Simulation summary

| Crystal | Space group | Case | Method | Remark | Result | measured |
|---|---|---|---|---|---|---|
| rhombohedral ZrGa<sub>2</sub>NiN<sub>4</sub> | R-3m | - | r2SCAN | - | maximum local magnetic moment 1.55 Bohr magnetons; μ_0M_s 0.00 T; energy by which FM order is favored over the best competing order -4 meV per magnetic atom | - |
| orthorhombic SnSr<sub>3</sub>OS<sub>4</sub> | Pnma | - | r2SCAN | - | theoretical band gap 2.51 eV | - |
| Y3B | Pnma | - | r2SCAN | - | ρ 4.56 g/cm^3; decomposition energy (negative if stable) 152 meV atom⁻¹; cohesive energy E<sub>c</sub> 4.72 eV per atom; DOS(E<sub>F</sub>) 0.31 per eV per atom | - |
| hexagonal MnTc<sub>3</sub>Re<sub>3</sub>B<sub>3</sub> | P6<sub>3</sub>mc | - | r2SCAN | - | cell volume per atom 11.6 A^3/atom | - |
| Zr3O | Cccm | - | r2SCAN | - | ρ 6.72 g/cm^3; cohesive energy E<sub>c</sub> 6.49 eV per atom; DOS(E<sub>F</sub>) 0.579 per eV per atom | - |
| triclinic Sr<sub>4</sub>O<sub>6</sub>S<sub>2</sub> | P1 | - | r2SCAN | - | ρ 3.95 g/cm^3; decomposition energy (negative if stable) 74 meV atom⁻¹; cohesive energy E<sub>c</sub> 5.05 eV per atom | - |
| trigonal MoNbGaO<sub>7</sub> | P-3 | - | r²SCAN+rVV10 | - | ΔH<sub>f</sub> -2.34 eV per atom | - |
| tetragonal NbNaO<sub>3</sub> | I4<sub>1</sub> | - | r2SCAN | - | shear modulus 21 GPa; modulus of elasticity 55 GPa | - |
| orthorhombic Sc<sub>2</sub>YNdO<sub>6</sub> | Ibca | - | r2SCAN | - | ΔH<sub>f</sub> -3.73 eV per atom | - |
| cubic Cr<sub>4</sub>CuGdS<sub>8</sub>(210) surface | F-43m | - | r2SCAN | may be polar | E<sub>surf</sub> 0.69 J/m² | - |
| tetragonal FeZn<sub>2</sub>CuTe<sub>4</sub> | I-42m | - | r²SCAN+rVV10 | - | shear modulus 20 GPa; modulus of elasticity 55 GPa | - |
| Y2Sc2ZrP3 | P21/c | - | r2SCAN | - | cell volume per atom 20.2 A^3/atom | - |
| 1T-NbS<sub>2</sub> | P-3m1 | - | optB86b-vdW | - | ΔH<sub>f</sub> -1.11 eV per atom | NbS2 (phase not stated): formation enthalpy -356 kJ/mol (298.15 K) |
| tetragonal Th<sub>3</sub>La<sub>2</sub>(110) surface | I4/mmm | - | r²SCAN+rVV10 | - | work function Φ 3.16 eV | - |
| monoclinic WZrO<sub>2</sub>N<sub>2</sub>(001) surface | P2<sub>1</sub> | - | r2SCAN | - | E<sub>surf</sub> 1.44 J/m² | - |
| monoclinic RuSi<sub>3</sub> | C2/m | - | r2SCAN | - | net magnetization 0.00 μB/atom | - |
| AlSbO3S | R-3 | - | r²SCAN+rVV10 | - | net magnetization 0.00 μB/atom | - |
| LiMn2CuAs2 | P-4m2 | - | r2SCAN | - | theoretical band gap 0.51 eV | - |
| SmCrCoSi2 | P4/nmm | double counting: fixed, bands: r2scan, kelvin: 600 | r²SCAN+DMFT at 600 K with a fixed double counting | 4f levels left out | relative DMFT spectral weight of the magnetic ions at the poorer gap edge (taken as 0 for no gap or a gap set by a wide band) 0.00 % | - |
| orthorhombic Ba<sub>2</sub>Sb<sub>2</sub>Te<sub>5</sub>(012) surface | P2<sub>1</sub>2<sub>1</sub>2<sub>1</sub> | - | r2SCAN | - | E<sub>surf</sub> 0.24 J/m² | - |
| tetragonal CuIr<sub>2</sub>Ni | P4mm | - | r2SCAN | - | bulk modulus 250 GPa | - |
| rhombohedral InPdMgSb<sub>3</sub> | R3m | - | r²SCAN+rVV10 | - | ρ 6.32 g/cm^3; decomposition energy (negative if stable) 77 meV atom⁻¹; cohesive energy E<sub>c</sub> 3.20 eV per atom; DOS(E<sub>F</sub>) 0.28 per eV per atom | - |
| orthorhombic SnPdRh(201) surface | Pnma | - | r2SCAN | - | work function Φ 4.60 eV | - |
| orthorhombic SiNF | Pca2<sub>1</sub> | - | diffusion Monte Carlo on cohesion (with LDA's fixed nodes) | - | atomisation energy per atom calculated with diffusion QMC 5.73 eV per atom | - |
| FePd<sub>6</sub>Tm | P4/mmm, tetragonal | - | r2SCAN | - | bulk modulus 163 GPa | - |
| rhombohedral Mn<sub>7</sub>V<sub>2</sub>Nb<sub>3</sub> | R3m | u: 5.0, double counting: fixed, bands: r2scan, kelvin: 600 | r²SCAN+DMFT at 600 K with U = 5 eV and a fixed double counting, paramagnetic | - | DMFT-calculated electronic gap of the paramagnet 0.0 eV; DMFT mass renormalization 1.48; Sommerfeld coefficient γ per formula unit from DMFT 66.7 mJ/(mol K²); largest dynamically screened local magnetic moment along a single axis in the paramagnetic phase (DMFT) 0.60 Bohr magnetons; largest instantaneous local magnetic moment along one axis from DMFT 2.09 Bohr magnetons | - |
| monoclinic MnCuO<sub>2</sub> | C2/m | - | r²SCAN+U+rVV10 | - | bulk modulus 134 GPa | bulk modulus 116 GPa (monoclinic distorted delafossite, powder, synchrotron XRD in diamond anvil cell) |
| hexagonal Mn<sub>2</sub>TiScGe<sub>2</sub> | P-62m | double counting: fixed, bands: r2scan, kelvin: 600 | r²SCAN+DMFT at 600 K with a fixed double counting, paramagnetic | - | DMFT-calculated electronic gap of the paramagnet 0.0 eV; long-time local moment from DMFT 2.11 Bohr magnetons; DMFT instantaneous local magnetic moment 2.77 Bohr magnetons | - |
| BaCd2(AsO4)2 | R-3 | (0001) surface | r2SCAN | - | E<sub>surf</sub> 0.51 J/m² | - |
| hexagonal FeHf<sub>6</sub>Sb<sub>2</sub> | P-62m | - | r2SCAN | - | net magnetization 0.00 μB/atom | - |
| trigonal Cu<sub>2</sub>Te<sub>3</sub> | P-3m1 | without spin polarization | r²SCAN+rVV10 | - | ρ 7.28 g/cm^3; cohesive energy E<sub>c</sub> 3.04 eV per atom; DOS(E<sub>F</sub>) 0.673 per eV per atom | - |
| monoclinic HgAg<sub>5</sub>Ti | P2<sub>1</sub>/m | - | r2SCAN | - | ρ 10.51 g/cm^3; decomposition energy (negative if stable) 65 meV atom⁻¹; cohesive energy E<sub>c</sub> 2.76 eV per atom; DOS(E<sub>F</sub>) 0.36 per eV per atom | - |